Calculated properties

Zn5Hg3S8 [Pm]; DFT (PBE); hole mass (harmonic mean over directions): 0.355 m_e
Si2GeO6 [C222]; PBE+D3(BJ); calculated smallest direct gap: 4.565 eV
PtTe2 [P-3m1], on the lattice of VTe2; PBE+D3(BJ); density of states within about 0.2 eV of the Fermi level: 0.670 states/eV per atom; Drude plasma energy (mean over directions): 5.693 eV; Drude plasma energy (in the basal plane): 5.692 eV; Drude plasma energy (along c): 5.695 eV; resistivity times mean free path, ρλ (mean over directions): 10.26 10⁻¹⁶ Ω m²; resistivity times mean free path, ρλ (in the basal plane): 10.23 10⁻¹⁶ Ω m² [lab value: PtTe2 (P-3m1): plasma energy = 3.43 eV (in the basal plane, at 10 K, from infrared reflectivity, on a single crystal); unstrained PtTe2 (P-3m1): plasma energy = 3.43 eV (in the basal plane, 10 K, Drude-Lorentz fit to infrared conductivity)]
Sc2SnTe4 [R-3m]; rVV10; formation energy: -0.88 eV per atom
CoMgO2 [Cm], biaxial ε_∥ = +1%, (100) plane; DFT (PBE); volume: 12.0 Å³ per atom
hexagonal BaTiO3 [P63/mmc], -1% uniaxial strain along [0001]; SevenNet-0+D3(BJ) (machine-learned potential); energy relative to the unstrained cell: 0.991 meV/atom; uniaxial stress, positive in tension: -2.390 GPa
TiMnPSb [P3m1], under 2 GPa pressure; DFT (PBE); net magnetic moment: 0.69 μB per atom
NbLi3S4 [P-43m]; DFT (PBEsol); Poisson's ratio (Hill average): 0.264; longitudinal speed of sound in a polycrystal: 3.297 km/s; transverse speed of sound in a polycrystal: 1.868 km/s; elastic Debye temperature: 205.8 K